First-principles data

rhombohedral Al$_{2}$In$_{3}$As$_{3}$Sb$_{2}$ in R3m | r2SCAN | lowest optical phonon at the zone centre (negative if imaginary): 29.98 cm⁻¹ | mean lattice thermal conductivity at 300 K: 11.59 W/(m K) | lattice thermal conductivity across the c axis at 300 K: 14.16 W/(m K) | mean lattice thermal conductivity at 300 K with a single isotope of each element: 11.65 W/(m K)
Li2Al2SSe3 in C2 | HSE06 | lowest optical phonon at the zone centre (negative if imaginary): 87.33 cm⁻¹
rhombohedral Bi$_{2}$S$_{2}$Se in R$\bar{3}$m | rVV10 | lowest optical phonon at the zone centre (negative if imaginary): 41.48 cm⁻¹ | mean lattice thermal conductivity at 300 K: 2.210 W/(m K) | lattice thermal conductivity across the c axis at 300 K: 2.849 W/(m K) | lattice thermal conductivity along the c axis at 300 K: 0.933 W/(m K) | mean lattice thermal conductivity at 300 K with a single isotope of each element: 2.217 W/(m K); vs lab value: Bi2S2Se (Pnma): thermal conductivity 0.72 W/(m K) (polycrystal, 98% dense, 295 K, less the electrons' part, laser flash), thermal conductivity 0.87 W/(m K) (polycrystal, 99% dense, 295 K, less the electrons' part, laser flash)
hexagonal MgBaPH in P6$_{3}$mc, ε$_{biax}$ = -1% in the (0001) plane | PBEsol | lowest optical phonon at the zone centre (negative if imaginary): 68.94 cm⁻¹ | mean electronic relative permittivity: 7.141 | long-wavelength refractive index (mean over directions): 2.672
Rb6OTe2 in P-3m1 | SevenNet-l3i5 (machine-learned potential) | lowest optical phonon at the zone centre (negative if imaginary): 10.36 cm⁻¹
tetragonal InRu$_{3}$Si$_{2}$ in P4/mmm | PBEsol | lowest optical phonon at the zone centre (negative if imaginary): 15.43 cm⁻¹
orthorhombic Cd$_{4}$SSe$_{2}$Te in Pmm2 | r2SCAN | lowest optical phonon at the zone centre (negative if imaginary): 32.59 cm⁻¹ | mean lattice thermal conductivity at 300 K: 4.450 W/(m K) | mean lattice thermal conductivity at 300 K with a single isotope of each element: 4.514 W/(m K)
AgAlS2 in P-4m2 | r2SCAN | lowest optical phonon at the zone centre (negative if imaginary): 63.87 cm⁻¹
monoclinic Sc$_{2}$Cu$_{2}$STe$_{3}$ in C2 | r2SCAN | lowest optical phonon at the zone centre (negative if imaginary): 59.54 cm⁻¹
CuY2ScN in P4/mmm | PBEsol | lowest optical phonon at the zone centre (negative if imaginary): 76.86 cm⁻¹
InGa3P4 in Pm, at 3 GPa | GFN1-xTB (tight binding) | lowest optical phonon at the zone centre (negative if imaginary): 46.87 cm⁻¹
NaScSTe in Cc | r2SCAN | lowest optical phonon at the zone centre (negative if imaginary): 51.45 cm⁻¹ | mean electronic relative permittivity: 6.311 | long-wavelength refractive index (mean over directions): 2.512